First-principles data

r2SCAN+rVV10 predicts that C₁₀H₄Br₄N₂ in Cc, No. 9 has a computed smallest direct gap of 3.48 eV. HSE06 gives CH3O3PPb in R-3 a computed smallest direct gap of 5.61 eV, a computed Eg (with SOC) of 5.19 eV and a computed minimum direct band gap with spin-orbit coupling of 5.33 eV. GW (G0W0@r2SCAN) gives Ag₂ZnZr₂F₁₄ in C2/m, No. 12 a computed smallest direct gap of 2.96 eV, a VBM quasiparticle weight Z of 0.69 and a renormalisation factor Z at the conduction-band minimum of 0.66. HSE06 predicts that TiVCl₆ in P3̄1m, No. 162 has a computed smallest direct gap of 1.49 eV. HSE06 predicts that NpHAt₂ in R3m, No. 160 has a computed smallest direct gap of 2.84 eV. HSE06 gives Cs₂TaI₄Cl₂ in C2/m, No. 12 a computed smallest direct gap of 1.57 eV. r2SCAN+rVV10 predicts that BeICl in C2/m, No. 12 has a computed smallest direct gap of 5.45 eV and a computed Eg (with SOC) of 5.14 eV. HSE06 predicts that C6H4Cl2N2O in C2/c has a computed smallest direct gap of 4.09 eV and a computed Eg (with SOC) of 3.84 eV. HSE06 gives KUO₂(NO₃)₃ in C2/c, No. 15 a computed smallest direct gap of 4.79 eV, a computed Eg (with SOC) of 4.56 eV and a computed minimum direct band gap with spin-orbit coupling of 4.56 eV. GW (G0W0@HSE06) gives monoclinic V₂O₃ a computed smallest direct gap of 2.34 eV, a computed Eg (with SOC) of 2.24 eV, a VBM quasiparticle weight Z of 0.74 and a renormalisation factor Z at the conduction-band minimum of 0.75. Experiment gives it a band gap of 0.6 eV (at an unstated temperature) and an optical gap of 0.66 eV (monoclinic, low-temperature insulating phase). HSE06 gives (NH₄)₂PO₃F in Pna2₁, No. 33 a computed smallest direct gap of 6.65 eV and a computed Eg (with SOC) of 6.65 eV. HSE06 gives Bi2TeSCl2 in P3m1 a computed smallest direct gap of 1.66 eV, a computed Eg (with SOC) of 0.60 eV and a computed minimum direct band gap with spin-orbit coupling of 0.60 eV.